Computed values

- CsGeI$_{3}$ in P2$_{1}$/m, No. 11, same cell size and shape as RbGeI$_{3}$: HSE06@PBE calculated band gap 3.0 eV [experiment: unstrained CsGeI3 (R3m): band gap = 1.6 eV]
- ordered CaHf$_{0.5}$Zr$_{0.5}$O$_{3}$ in Fm$\bar{3}$m, No. 225: DFT (PBE) (remark: without LO-TO splitting) top optical phonon 873 cm⁻¹
- HfZr2Se6 in Immm: DFT (PBEsol) density 6.838 g/cm³, mean distance to the nearest neighbour 2.741 Å, lattice constant a 4.915 Å, lattice constant b 6.613 Å, lattice constant c 12.47 Å, mean distance from the Se site to its 4 nearest neighbours 2.816 Å
- L10 PtPd, (001) in-plane biaxial strain of -0.75%: PET-OMat-S (machine-learned potential) energy relative to the unstrained cell 0.895 meV/atom, mean in-plane stress, positive in tension -1.256 GPa
- AlLi in P$\bar{6}$m2, No. 187, same cell size and shape as AlZn: DFT (PBEsol) (remark: without LO-TO splitting) top optical phonon 420 cm⁻¹
- MoPt in P$\bar{6}$m2, No. 187: PET-OMat-S (machine-learned potential) lowest optical phonon at the zone centre (negative if imaginary) 142.6 cm⁻¹
- Rb$_{2}$Ni$_{3}$HfF$_{12}$ in R$\bar{3}$m, No. 166: DFT (r2SCAN) net moment 0.1 μB per atom
- cubic BaZrO3 in Pm-3m: revPBE calculated band gap 3.2 eV [experiment: band gap = 4.97 eV (powder, 295 K, diffuse reflectance)]
- ordered W$_{0.5}$Mo$_{0.5}$Se$_{2}$, 2D form, isotropic in-plane strain of +4%: revTPSS ionization potential 5.4 eV
- In3GaSe3S in P3m1: r2SCAN+rVV10 hole mass (harmonic mean over directions) 0.273 m_e
- Cd$_{3}$Hg$_{3}$S$_{4}$Se$_{2}$ in P3m1, No. 156: PET-OMAD-S (machine-learned potential) bulk modulus 56 GPa
- Li$_{3}$Ag in P6$_{3}$/mmc, No. 194: PBE+D3(BJ) bulk modulus 31 GPa
- MgZn2O3 in Cmc21, +3% biaxial strain in the (001) plane: DFT (PBE) energy relative to the unstrained cell 12.98 meV/atom, mean in-plane stress, positive in tension 5.435 GPa
- Y$_{2}$GeSiO$_{7}$ in Cm, No. 8, ε_[001] = -1%, uniaxial: HSE06@PBE calculated band gap 6.3 eV
- Ta$_{2}$MoVC$_{4}$ in R$\bar{3}$m, No. 166, (0001) in-plane biaxial strain of +1.5%: revPBE density of states within about 0.2 eV of the Fermi level 0.354 states/eV per atom
- Na$_{2}$GeS$_{3}$ in Cmc2$_{1}$, No. 36: rSCAN volume 25 Å³ per atom
- Mn$_{2}$AlO$_{4}$ in Imma, No. 74: DFT (PBE) lattice constant a 6.071 Å, lattice constant b 6.072 Å, lattice constant c 8.059 Å, density 4.491 g/cm³, mean distance to the nearest neighbour 1.866 Å
- Ti$_{6}$PtPd in P4/mmm, No. 123: DFT (PBE) density of states within about 0.2 eV of the Fermi level 1.538 states/eV per atom, spin polarisation near the Fermi level -10.22 %, largest spin moment on one atom 0.725 μB
- SnSi5 in P3m1, +2.4% biaxial strain in the (0001) plane: AM05 calculated band gap 0.2 eV
- NaAgS in I4/mmm, No. 139: MACE-MPA-0 (machine-learned potential) shear modulus (Hill average) 6.41 GPa, Young's modulus (Hill average) 17.72 GPa, elastic constant C11 33.25 GPa, elastic constant C12 28.39 GPa, elastic constant C13 13.42 GPa, elastic constant C33 49.00 GPa
- Mo2S3Se, sheet, -0.5% biaxial strain in its plane: DFT (LDA) calculated band gap 1.7 eV
- Co$_{3}$Pd$_{2}$Ge$_{2}$Si$_{3}$ in Cmmm, No. 65, pressurized to 4 GPa: DFT (PBEsol) lattice constant a 3.843 Å, lattice constant b 25.04 Å, lattice constant c 2.628 Å, density 8.131 g/cm³, mean distance to the nearest neighbour 2.377 Å, shortest distance from Ge to its first shell of neighbours 2.350 Å
- Pb$_{2}$CrSe$_{2}$Te in P3m1, No. 156: DFT (PBE) net moment 0.5 μB per atom
- PbSnSSe in P$\bar{6}$m2, No. 187, pressurized to 2 GPa: r2SCAN+rVV10 change in volume -9.821 %
- NbOs2 in Fd-3m: DFT (PBE) volume 16 Å³ per atom
- MoSSe in P$\bar{6}$m2, No. 187, uniaxially strained by -2.4% along [1$\bar{1}$00], zero transverse strain: PBE+D3(BJ) lowest optical phonon at the zone centre (negative if imaginary) 34.41 cm⁻¹
- PdCuSnBi in P3m1, No. 156: DFT (r2SCAN) volume 21 Å³ per atom
- WSSe, 2D form, isotropic in-plane strain of +1%: DFT (PBEsol) (remark: doubtful) electron affinity 3.4 eV
- MgSnO$_{2}$ in P4mm, No. 99: revTPSS hole mass (harmonic mean over directions) 0.932 m_e
- Ag$_{2}$Cu$_{3}$InSn$_{2}$ in Pm, No. 6, strained +4.5% in shear between [001] and [010]: DFT (r2SCAN) calculated band gap 0.0 eV
- MnP-type PdSi in Pnma, No. 62: DFT (PBE) energy of formation -0.5 eV per atom [experiment: formation enthalpy = -57.8 kJ/mol, or -0.3 eV/atom]
- Ni$_{3}$Cu$_{3}$Sn$_{2}$ in Pm, No. 6, (001) in-plane biaxial strain of -1.5%: PET-OMat-S (machine-learned potential) volume 13 Å³ per atom